With DFT-r2SCAN, we obtain for HgTe (P3221) (at 1 GPa) a dilatation ΔV/V of -5.125 %. With DFT-PBEsol, we obtain for beta-Sn (I41/amd) (-0.8% uniaxial strain along [110]) (remark: without LO-TO splitting) a top zone-centre optical mode of 139 cm⁻¹. As measured, unstrained Sn (beta-Sn, body-centred tetragonal, I41/amd) has a highest zone-centre phonon of 125.1 cm⁻¹ (300 K, Raman scattering). With MS2, we obtain for Re₂SSe₃ (No. 156) a density of states within about 0.2 eV of the Fermi energy of 0.711 states/eV per atom. Calculations on LiLa₄AuO₈ (No. 65) (+4.5% uniaxial strain along [001], other dimensions held) with DFT-PBEsol yield a directional harmonic mean hole mass ⟨1/mh*⟩⁻¹ of 3.685 m_0, an energy relative to the unstrained structure of 22.96 meV per atom and a uniaxial normal stress (compression negative) of 11.09 GPa. Calculations on HfTlAlBi2 (P-4m2) (-2.4% biaxial strain in the (100) plane) with DFT-PBE yield a theoretical electronic band gap of 0.00 eV. With CHGNet 0.3.0 (machine-learned potential), we obtain for CrMoN2 (P63/mmc) (+3.6% biaxial strain in the (0001) plane, other dimensions held) an energy relative to the unstrained structure of 37.51 meV per atom and an average in-plane normal stress (+ tensile, − compressive) of 14.30 GPa. With vdW-DF, we obtain for ReSTe (No. 186) a density of states within about 0.2 eV of the Fermi energy of 1.074 states/eV per atom, an isotropic shear modulus μ (Hill approximation) of 9.83 GPa, a Young's modulus (Voigt–Reuss–Hill average) of 25.72 GPa, a stiffness matrix element C11 of 53.07 GPa, a stiffness matrix element C12 of 14.79 GPa and a stiffness matrix element C13 of 13.28 GPa. With MACE-MPA-0 (machine-learned potential), we obtain for MnPdCoNi₅ (No. 25) an average volume per atom of 11.8 Å3/atom. Calculations on MoCuAl₁₀ (No. 148) with DFT-PBEsol yield an average volume per atom of 15.3 Å3/atom. With PBE+D3(BJ), we obtain for GaAlCO (No. 156) (+1.2% uniaxial strain along [0001]) a density of states within about 0.2 eV of the Fermi energy of 0.084 states/eV per atom. Calculations on Nb₄C₃Ge (No. 194) with PET-OMat-S (machine-learned potential) (remark: without LO-TO splitting) yield a top zone-centre optical mode of 638 cm⁻¹. With DFT-PBEsol, we obtain for WNbMo₂ (No. 10) a lowest zone-center optical phonon frequency (negative if imaginary) of 159.2 cm⁻¹. Calculations on TaNbN₂ (No. 156) with PET-MAD-S 1.6 (machine-learned potential) yield an average volume per atom of 10.6 Å3/atom. With MACE-MPA-0 (machine-learned potential), we obtain for Ge₄SeTe₃ (No. 123) an average volume per atom of 26.0 Å3/atom. Calculations on Co₂Pt₃Ni₃ (No. 47) with MACE-MPA-0 (machine-learned potential) yield an average volume per atom of 12.9 Å3/atom. With PBE+D3(BJ), we obtain for Nb₂WMoSe₈ (No. 44) (-4.5% biaxial strain in the (010) plane) a unit-cell parameter a of 3.199 Å, a b of 25.74 Å, a c-axis lattice parameter of 5.540 Å, a volumetric mass density of 7.991 g/cc, a ⟨dNN⟩ of 2.537 Å and a shortest bond length from Nb to its first coordination sphere of 2.558 Å. With DFT-r2SCAN, we obtain for TaAsSi (No. 153) a density of states within about 0.2 eV of the Fermi energy of 0.408 states/eV per atom. With DFT-PBEsol, we obtain for VCuI₂H (No. 10) an average volume per atom of 20.5 Å3/atom. Calculations on Pb₅S₄Se (No. 139) with PET-OMat-S (machine-learned potential) yield a formation energy per atom of -0.55 eV per atom. With DFT-PBE, we obtain for K₂AuAs (No. 63) (+2% biaxial strain in the (001) plane, other dimensions held) a conduction-band effective mass of 0.29 m_0. With DFT-PBE, we obtain for GaAlAsSb (No. 156) a directional harmonic mean hole mass ⟨1/mh*⟩⁻¹ of 0.134 m_0. With PW91, we obtain for BaTiPCl (R3m) (on the lattice of BaHfPCl) a mean carrier speed at the Fermi energy of 1.167 10⁵ m/s. Calculations on CdFe₂O₄ (No. 141) (+1.5% shear strain between [110] and [001]) with DFT-r2SCAN yield a net spin moment of 0.00 μB per atom. With DFT-PBE, we obtain for CoAl₅ (No. 10) (-1% biaxial strain in the (001) plane) a unit-cell parameter a of 4.712 Å, a b of 2.810 Å, a c-axis lattice parameter of 6.578 Å, a volumetric mass density of 3.696 g/cc, a ⟨dNN⟩ of 2.614 Å and a shortest bond length from Co to its first coordination sphere of 2.559 Å. With DFT-PBE, we obtain for SrPtSb (No. 187) an average volume per atom of 27.7 Å3/atom. Calculations on Ca₂Ti₂MnO₈ (No. 12) (+2% biaxial strain in the (001) plane) with DFT (LDA) yield a net spin moment of 0.23 μB per atom. With MACE-MPA-0 (machine-learned potential), we obtain for Ga6AsSb5 (Cm) a B0 of 49 GPa. With GFN1-xTB (tight binding), we obtain for CuBr₂ (No. 123) a stiffness matrix element C44 of -1.75 GPa. Calculations on GeSi₃O₈ (No. 12) (-0.5% biaxial strain in the (100) plane) with DFT-PBEsol yield a theoretical electronic band gap of 3.95 eV. With DFT-PBEsol, we obtain for ZrNb₅ (No. 10) (-0.75% uniaxial strain along [010]) a theoretical electronic band gap of 0.00 eV. Calculations on LiAu₂CuSe₂ (No. 187) (on the lattice of LiAg2CuSe2) with DFT-PBEsol yield a ⟨dNN⟩ of 2.663 Å and a mean Au-site bond distance (CN = 14) of 2.927 Å. Calculations on Ga₄Sb₃P (No. 215) (on the lattice of Ga4As3P) with SevenNet-0 (machine-learned potential) yield a B0 of 111 GPa.